First-principles data

La<sub>2</sub>PtAuZn<sub>4</sub> (space group Amm2) / optB88-vdW / volume 20.1 Å3/atom
4H-ZnS, at 5 GPa / HSE06 hybrid DFT (remark: doubtful: the cell may not be fully relaxed) / volume 18.8 Å3/atom; vs lab value: ZnS (4-layer polytype, P63mc) at ambient pressure: volume = 19.81 Å³/atom (diffraction)
CdSnO2 (space group I-42d) / MACE-MPA-0 (machine-learned potential) / volume 17.7 Å3/atom
HfZrSSe<sub>3</sub> (space group P1) / PET-OMat-S+D3(BJ) (machine-learned potential) / volume 23.7 Å3/atom
KC2O2 (space group C2/m) / DFT (PBEsol) / volume 16.1 Å3/atom
Sc<sub>2</sub>InAl<sub>3</sub>N<sub>6</sub> (space group P-3m1) / GAM / volume 10.3 Å3/atom
TiHfS<sub>2</sub>Se<sub>2</sub> (space group P-3m1), at 6 GPa / rVV10 / volume 20.3 Å3/atom
Be<sub>2</sub>Zn<sub>2</sub>Te<sub>3</sub>S (space group Pm) / SevenNet-l3i5+D3(BJ) (machine-learned potential) / volume 22.7 Å3/atom
Ag<sub>2</sub>CdGeS<sub>4</sub> (space group I-4) / vdW-DF2 / volume 26.3 Å3/atom
BiScO<sub>2</sub>S (space group P4mm) / r2SCAN meta-GGA / volume 17.7 Å3/atom
NbMoRu (space group P4/nmm) / HSE12s / volume 15.6 Å3/atom
ScGaZnO<sub>4</sub> (space group R3m), +1.5% biaxial strain in the (0001) plane / MS-PBEl / volume 11.8 Å3/atom
AlNbO<sub>4</sub> (space group Cmmm) / r2SCAN meta-GGA / volume 10.3 Å3/atom
Rb<sub>2</sub>AuCl (space group P4/mmm) / r2SCAN meta-GGA / volume 32.4 Å3/atom
CuAlSe2 (space group P42/m), +1.5% biaxial strain in the (001) plane / r²SCANh / volume 27.2 Å3/atom; vs lab value: unstrained CuAlSe2 (I-42d): volume = 21.54 Å³/atom (diffraction)
AuSb (space group P6<sub>3</sub>/mmc) / r2SCAN meta-GGA / volume 23.7 Å3/atom